First-principles data

We ran AM05 on rhombohedral InAlPAs (No. 160) and found that its hole mass (harmonic mean over directions) is 0.156 m_e.
We ran MACE-MPA-0 (machine-learned potential) on ZnSb2P2I2 (R3m) (remark: doubtful: it includes the strain energy of another functional's geometry) and found that its energy of formation is 0.0 eV per atom.
When ZnSiN2 (P-6m2) is calculated with PBE+D3(BJ), the volume is 12 Å³ per atom.
We ran DFT-PBEsol on orthorhombic RuTaO4 (No. 65) and found that its net moment is 0.0 μB per atom.
We ran rev-vdW-DF2 on tetragonal SnZnTe2 (No. 99) (remark: without LO-TO splitting) and found that its top optical phonon is 162 cm⁻¹.
We ran MS2 on rock-salt LaTe (Fm-3m) and found that its volume is 33 Å³ per atom. Measurements on it find a volume of 33.11 Å³/atom (diffraction).
We ran SevenNet-l3i5 (machine-learned potential) on trigonal Ga3Te2S (No. 164) and found that its shear modulus (Hill average) is 15.41 GPa, its Young's modulus (Hill average) is 41.51 GPa, its elastic constant C11 is 66.94 GPa, its elastic constant C12 is 41.14 GPa, its elastic constant C13 is 34.70 GPa and its elastic constant C33 is 55.72 GPa.
We ran DFT-PBEsol on rhombohedral YAlN2 (No. 166) and found that its lowest optical phonon at the zone centre (negative if imaginary) is 168.1 cm⁻¹, its mean electronic relative permittivity is 8.208, its long-wavelength refractive index (mean over directions) is 2.865 and its birefringence (extraordinary less ordinary index) is 0.059.
When trigonal TaNb3S4Se4 (No. 156) is calculated with rev-vdW-DF2 (remark: doubtful: the average over energy may be far from the value at the Fermi level itself, and can even change the other way), the density of states within about 0.4 eV of the Fermi level is 0.690 states/eV per atom.
When tetragonal lead bromide (PbBr2) (No. 136) is calculated with DFT-PBE, the density is 5.116 g/cm³, the mean distance to the nearest neighbour is 3.064 Å, the lattice constant a is 7.180 Å, the lattice constant c is 4.621 Å and the mean distance from the Br site to its 3 nearest neighbours is 3.064 Å. When PbBr2 (Pnma) is measured, the density is 6.66 g/cm³ (298 K).
We ran SevenNet-0 (machine-learned potential) on a two-dimensional crystal of Cd2ZnCl6 (under an in-plane biaxial strain of +2.4%) and found that its energy relative to the unstrained cell is 6.341 meV/atom and its mean in-plane stress, positive in tension is 0.962 N/m.
When orthorhombic RhCuAl (No. 69) is calculated with DFT-PBE, the density is 7.589 g/cm³, the mean distance to the nearest neighbour is 2.517 Å, the lattice constant b is 7.288 Å, the lattice constant c is 9.467 Å and the mean distance from the Rh site to its 9 nearest neighbours is 2.676 Å.
When HfZrVTe6 (P3m1) (+4.5% uniaxial strain along [1-100]) is calculated with PBE+D3(BJ), the volume is 27 Å³ per atom.
We ran MACE-MPA-0 (machine-learned potential) on orthorhombic HfCoNiSi2 (No. 66) and found that its bulk modulus is 172 GPa.
We ran DFT-PBEsol on trigonal lutetium oxysulfide (Lu2O2S) (No. 164) and found that its lattice constant a is 3.684 Å, its lattice constant c is 6.436 Å, its density is 9.088 g/cm³ and its mean distance to the nearest neighbour is 2.320 Å. Experiment gives it a = 3.708 Å (powder XRD) and a density of 9.02 g/cm³ (hexagonal).
We ran optB86b-vdW on Li2HfWSe6 (R3) and found that its hole mass (harmonic mean over directions) is 0.965 m_e.
When hexagonal TiMo2C3 (No. 187) (+4.5% biaxial (0001) strain at constant perpendicular cell length) is calculated with SevenNet-l3i5 (machine-learned potential), the energy relative to the unstrained cell is 87.87 meV/atom and the mean in-plane stress, positive in tension is 26.79 GPa.
When tetragonal BaCdPF (No. 129) is calculated with DFT (LDA) (remark: without LO-TO splitting), the top optical phonon is 300 cm⁻¹.
We ran DFT (LDA) on trigonal HfVGeO6 (No. 156) (external pressure of 10 GPa) and found that its density of states within about 0.2 eV of the Fermi level is 0.497 states/eV per atom, its spin polarisation near the Fermi level is 100 % and its largest spin moment on one atom is 0.929 μB.
When La2CoHfO6 (Fm-3m) (on the lattice of La2CoTiO6) is calculated with DFT-PBEsol, the density of states within about 0.2 eV of the Fermi level is 0.287 states/eV per atom, the spin polarisation near the Fermi level is 83.52 % and the largest spin moment on one atom is 0.831 μB.
We ran DFT (LDA) on monoclinic CdZnCl2Br2 (No. 8) (+3% biaxial (100) strain at constant perpendicular cell length) and found that its mean electron mass is 0.31 electron masses.
We ran DFT-PBEsol on rock-salt ScN (Fm-3m) (+3% biaxial strain in the (111) plane, other dimensions held) and found that its lowest optical phonon at the zone centre (negative if imaginary) is 233.0 cm⁻¹.
We ran DFT-PBEsol on IrPtO4 (P-3m1) (-0.8% biaxial strain in the (0001) plane) and found that its density of states within about 0.2 eV of the Fermi level is 0.429 states/eV per atom.
We ran PBE+D3(BJ) on orthorhombic NbW3Se8 (No. 44) (-2% (010) biaxial strain) and found that its volume is 19 Å³ per atom.
When HfMoCN (P-6) is calculated with LAK, the calculated band gap is 0.0 eV.
When orthorhombic lead zirconate (PbZrO3) (No. 62) is calculated with DFT-PBE, the mean electron mass is 0.39 electron masses.
We ran DFT-HSE06 on a sheet of HfSnSe4 and found that its calculated band gap is 0.0 eV.
We ran PET-OMAD-S+D3(BJ) (machine-learned potential) on orthorhombic SrCaTiSnO6 (No. 47) (external pressure of 2.5 GPa) and found that its volume is 12 Å³ per atom.
We ran DFT-PBEsol on rhombohedral Ta7Co6 (No. 166) (+0.75% [0001]/[11-20] shear strain) and found that its mean distance to the nearest neighbour is 2.525 Å, its shortest distance from Ta to its first shell of neighbours is 2.490 Å and its longest distance from Ta to its first shell of neighbours is 3.127 Å.
We ran rSCAN on copper (Cu) (external pressure of 10 GPa) and found that its volume is 11 Å³ per atom. Experiment gives Cu (Fm-3m) at ambient pressure a volume of 11.81 Å³/atom (diffraction).
When orthorhombic WNbO4 (No. 65) (+4.5% biaxial (001) strain at constant perpendicular cell length) is calculated with PET-MAD-S 1.6 (machine-learned potential), the lowest optical phonon at the zone centre (negative if imaginary) is 152.3 cm⁻¹.
When trigonal ordered ZnS0.5Se0.5 (No. 156) (under uniaxial strain of +1% in the [11-20] direction) is calculated with DFT-PBE, the volume is 22 Å³ per atom.